DFT results

Task: estimate the r2SCAN+D3(BJ) result for Cd$_{2}$OS(010) in Cm, #8 (film 9.7 angstroms in thickness).
Answer: electron affinity χ 4.63 eV

Task: estimate the HSE06+D3 result for a sheet of BiSe2 in C2/m (2 layers).
Answer: electron affinity χ 3.70 eV

Task: estimate the HISS result for Cd$_{2}$SeTe(010) in Cm, #8 (film 6.7 angstroms in thickness).
Answer: electron affinity χ 3.55 eV

Task: estimate the optB88-vdW result for orthorhombic lithium thioindate(100) (film 6.9 angstroms in thickness).
Answer: electron affinity χ 4.35 eV

Q: What does HISS give for the (100) surface of Li2PtF6 in P42/mnm (9.3 Å film)?
A: The electron affinity χ is 7.70 eV.

Q: What does hybrid DFT (HSE06) give for a sheet of BiSF (remark: doubtful)?
A: The electron affinity χ is 4.81 eV.

Q: What does hybrid DFT (HSE06) give for the (110) surface of Ra2PbTeO6 in Fm-3m (6.2 Å film)?
A: The electron affinity χ is 2.15 eV.

Task: estimate the hybrid DFT (HSE06) result for zinc oxide(11-20) in R3m, #160 (film 8.1 angstroms in thickness).
Answer: electron affinity χ 3.95 eV
In the lab, ZnO (P63mc) shows an electron affinity of 4.38 eV ((11-20) face).

Task: estimate the HLE16 result for MnPbTeO$_{6}$(11-20) in P312, #149 (film 10.2 angstroms in thickness) (remark: not the ground state).
Answer: electron affinity χ 7.55 eV

Task: estimate the HISS result for the (100) surface of MgGaNO in Pca21 (14.0 Å film).
Answer: electron affinity χ 2.50 eV

Task: estimate the hybrid DFT (HSE06) result for the (100) surface of InGaAs2 in P-4m2 (14.5 Å film).
Answer: electron affinity χ 4.01 eV

Q: What does HISS+SOC give for NaAg$_{2}$TlSe$_{2}$(11-20) in P-3m1, #164 (film 8.9 angstroms in thickness)?
A: The electron affinity χ is 3.46 eV.